## BiFeO$_3$ (No. 161)
WC results
remark: not the ground state
magnetic moment: 0.62 μB/atom
observed: BiFeO3 (perovskite): saturation moment per atom = 0.01 μB (in a saturating field, 5 K, weak ferromagnetism of canted antiferromagnet, epitaxial film, SQUID magnetometry)

## orthorhombic SiS$_2$
GLLB-SC results
calculated bandgap: 4.83 eV

## BiSbSeTe$_2$, ultrathin sheet, bilayer, 180° twist, Te on top of Sb
PBE+D3 results
remark: doubtful
valence band maximum below the vacuum level: 4.89 eV

## NbMoSe2S2 (Cm), 1 + 1 superlattice
r²SCAN+D3(BJ) results
formation energy from the elements: -1.01 eV/atom

## Zr2SnSiO8 (I-4m2)
HSE06@PBE results
calculated bandgap: 5.40 eV

## ordered Ga$_{0.75}$Al$_{0.25}$Sb$_{0.5}$As$_{0.5}$ (No. 25), superlattice period 2 + 2
PET-MAD-S 1.6 (machine-learned potential) results
formation energy from the elements: -0.34 eV/atom

## SrEuTl4 (P-6m2), 1 + 1 superlattice
PW91+U results
magnetic moment: 1.19 μB/atom

## TiReS2TeSe (P3m1), 2 + 2 superlattice
rev-vdW-DF2 results
DOS near E$_F$ (about ±0.4 eV): 0.770 states/eV per atom

## ordered Sn$_{0.25}$Ge$_{0.75}$Se (No. 8)
GGA-PBEsol results
formation energy from the elements: -0.29 eV/atom

## W2VCrN4 (P2/m), 1 + 1 superlattice
PET-OMat-S (machine-learned potential) results
formation energy from the elements: -0.54 eV/atom

## ZrS$_2$, ultrathin sheet, two monolayers stacked with a 180° twist, sulfur above deeper-lying sulfur
optB88-vdW results
valence band maximum below the vacuum level: 6.81 eV

## ordered W$_{0.5}$Mo$_{0.5}$PAs (No. 8)
r²SCAN results
average distance from As to its 4 nearest neighbors: 2.519 angstrom

## ScSbSeTe$_2$, ultrathin sheet, bilayer, 180° twist, Te on top of Se
vdW-DF2 results
remark: doubtful: the smearing may have much effect on the result
calculated direct band gap: 0.193 eV

## ZrRu3C (Pm-3m)
SevenNet-0 (machine-learned potential) results
formation energy from the elements: -0.33 eV/atom

## ordered Ba$_{0.5}$Sr$_{0.5}$TiO$_3$ (No. 123), superlattice period 2 + 2
GGA-PBEsol results
cell volume per atom: 12.2 Å³/atom

## wurtzite GaSb (No. 186)
r²SCAN results
calculated bandgap: 0.39 eV
observed: GaSb (P63mc): band gap = 0.84 eV (nanostructure, monochromated valence EELS onset)

## ordered GaTe$_{0.5}$Se$_{0.5}$, ultrathin sheet, 2L, θ = 180°, Te-over-hollow registry
HSE06@PBE results
remark: doubtful
CBM depth below vacuum: 4.21 eV

## Y$_2$Te$_2$Se, ultrathin sheet, bilayer, 180° twist, Te on top of Y
r²SCAN+D3(BJ)-ATM results
calculated direct band gap: 1.878 eV

## VMoN$_2$ (No. 164)
GGA-PBEsol results
formation energy from the elements: -1.22 eV/atom

## ordered AlSe$_{0.5}$S$_{0.5}$, ultrathin sheet, bilayer, parallel stacking, Se over Al
BLYP+D3 results
remark: doubtful
CBM depth below vacuum: 3.50 eV

## TiNbCo$_2$Pt$_2$Al$_2$ (No. 47), superlattice period 1 + 1
r²SCAN results
remark: doubtful: the average over energy may be far from the value at the Fermi level itself, and can even change the other way
DOS near E$_F$ (about ±0.4 eV): 0.885 states/eV per atom

## WTe$_2$, ultrathin sheet, bilayer, 180° twist, Te on top of W
HSE06@PBE results
CBM depth below vacuum: 3.31 eV

## InAlO3, sheet, two layers, turned 180°, O over Al
optB88-vdW results
remark: doubtful
electron work function: 8.22 eV

## CoNiSSe (No. 156), superlattice period 3 + 3
MACE-MPA-0 (machine-learned potential) results
formation energy from the elements: -0.22 eV/atom

## NiPt$_2$ (No. 225)
LAK results
remark: doubtful: it includes the strain energy of another functional's geometry
formation energy from the elements: 0.05 eV/atom

## Na$_2$Zn$_3$Te$_4$ (No. 215)
DFT-LDA results
calculated bandgap: 0.96 eV

## MnCo$_3$ (No. 25)
GGA-PBE results
remark: doubtful
density: 9.028 g/cm3
average nearest-neighbor distance: 2.443 angstrom
length of lattice vector a: 2.483 angstrom
cell parameter along the b axis: 3.970 angstrom
c-axis length: 4.323 angstrom
average distance from Mn to its 12 nearest neighbors: 2.471 angstrom

## ordered In$_{0.5}$Al$_{0.5}$Sb$_{0.5}$As$_{0.5}$ (No. 160)
optB88-vdW results
remark: doubtful: the gap is so narrow that the bands may be crossed or inverted
calculated bandgap: 0.09 eV

## ordered NbAs$_{0.5}$P$_{0.5}$ (No. 25), superlattice period 1 + 1
MACE-MPA-0 (machine-learned potential) results
formation energy from the elements: -0.80 eV/atom

## LiGaSe$_2$ (No. 164)
GGA-PBEsol results
electron band mass: 0.30 m0

## ordered InSe$_{0.5}$S$_{0.5}$, ultrathin sheet, bilayer, parallel stacking, Se above a hollow site
DFT-LDA results
calculated direct band gap: 1.111 eV

## Ta2SnPbS4 (P-3m1), 1 + 1 superlattice
GGA-PBEsol results
DOS near E$_F$ (about ±0.4 eV): 0.301 states/eV per atom